DFT results

ordered Mg3P1.5As0.5 (#166) by PET-OMAD-S (machine-learned potential) -> volume 21.8 Å³ per atom
NbMo (#166) by LDA -> volume 16.0 Å³ per atom
In2AlGaN4 (P3m1) by GGA-PBEsol -> volume 13.1 Å³ per atom
PdMnSbBi (#156), (0001)-plane biaxial strain: -0.75% by PET-OMat-S (machine-learned potential) -> volume 22.0 Å³ per atom
NbWO4 (#65) by GGA-PBE -> volume 11.6 Å³ per atom
Li6CdCl8 (Fm-3m) by GGA-PBEsol -> volume 18.2 Å³ per atom
TiGeSi (#22), uniaxial [100] strain of -3% by GGA-PBEsol -> volume 14.4 Å³ per atom
RuCo3PdSi10 (Imm2) by MACE-MPA-0 (machine-learned potential) -> volume 14.0 Å³ per atom
TaZr2MoB8 (#47) by PET-OMat-S (machine-learned potential) -> volume 9.6 Å³ per atom
KSrNbSbO6 (#216) by GGA-PBEsol -> volume 13.6 Å³ per atom
CaPbSn2O6 (#38), at 2 gigapascals by GGA-PBE -> volume 13.5 Å³ per atom
Ag5Pb2O6 (P-31m), -1.2% uniaxial strain along [0001] by PET-OMat-S (machine-learned potential) -> volume 15.8 Å³ per atom [observed: unstrained Ag5Pb2O6 (P-31m): volume 15.13 Å³/atom (diffraction)]
bismuth trifluoride (#62), (001)-plane biaxial strain: +2% by GGA-PBEsol -> volume 13.6 Å³ per atom [observed: unstrained BiF3 (Fm-3m): volume 12.09 Å³/atom (295 K, diffraction)]
Ta2SiC (#123) by PET-OMAD-S (machine-learned potential) -> volume 13.8 Å³ per atom
MgGeO2 (P4mm) by rev-vdW-DF2 -> volume 14.4 Å³ per atom
Ga2AlN3 (Cm), +1.5% biaxial strain in the (001) plane by GGA-PBEsol -> volume 11.3 Å³ per atom
ordered In0.5Al0.5N (#8), uniaxial [100] strain of +3% by LDA -> volume 12.6 Å³ per atom
Sc2PI (Fmmm), at 3 GPa by GGA-PBEsol -> volume 20.6 Å³ per atom
B2 W0.5Mo0.5, (001)-plane biaxial strain: -0.75% by PBE+rVV10L -> volume 15.7 Å³ per atom
Al2AsBi (R3m) by r²SCAN -> volume 27.4 Å³ per atom
rhombohedral chromium(III) sulfide (#148) by CHGNet 0.3.0 (machine-learned potential) -> volume 17.5 Å³ per atom
WReS4 (P-6m2) by LDA -> volume 16.6 Å³ per atom
strontium fluoride (#62) by GGA-PBE -> volume 15.4 Å³ per atom [observed: SrF2 (Fm-3m): volume 16.26 Å³/atom (diffraction)]
HfTaSnS6 (#156), at 4 gigapascals by PBE+D3(BJ) -> volume 19.2 Å³ per atom
1T-TiSe2 (P-3m1) by r2SCAN+D3(BJ) -> volume 21.8 Å³ per atom [observed: volume 21.60 Å³/atom (diffraction)]
Na6BiAs (P4/mmm) by MACE-MPA-0 (machine-learned potential) -> volume 25.6 Å³ per atom
Heusler AuCuZn2 by GGA-PBE -> volume 14.6 Å³ per atom [observed: volume 14.26 Å³/atom (diffraction)]
vacancy-ordered double perovskite potassium hexabromoplatinate(IV), (001)-plane biaxial strain: -1.5% by SevenNet-l3i5 (machine-learned potential) -> volume 32.1 Å³ per atom [observed: unstrained K2PtBr6 (Fm-3m): volume 30.80 Å³/atom (diffraction)]
TiRuIrAl (#99), (110)-plane biaxial strain: +3.6% by GGA-PBEsol -> volume 14.4 Å³ per atom
YTaCu2Si4 (#99), (110)-plane biaxial strain: +2.4% by MACE-MPA-0 (machine-learned potential) -> volume 16.4 Å³ per atom
ZrBeSi (#194), (10-10)-plane biaxial strain: -1.5% by GGA-PBEsol -> volume 13.9 Å³ per atom
Hf2ZrTiO8 (I-42m), +1% biaxial strain in the (001) plane by MACE-MPA-0 (machine-learned potential) -> volume 11.4 Å³ per atom